Simulation summary

Experimentally, BP (F-43m) has a smallest direct gap of 4.25 eV (film, photo- and electroreflectance). At the HSE06@PBE level, BP (space group P-6m2) shows a calculated lowest direct band-gap energy E_dir of 1.238 eV.

At the HSE06@PBE level, Li2CdGeO4 (space group C2/m) (on the lattice of Li2ZnGeO4) shows a calculated lowest direct band-gap energy E_dir of 4.089 eV.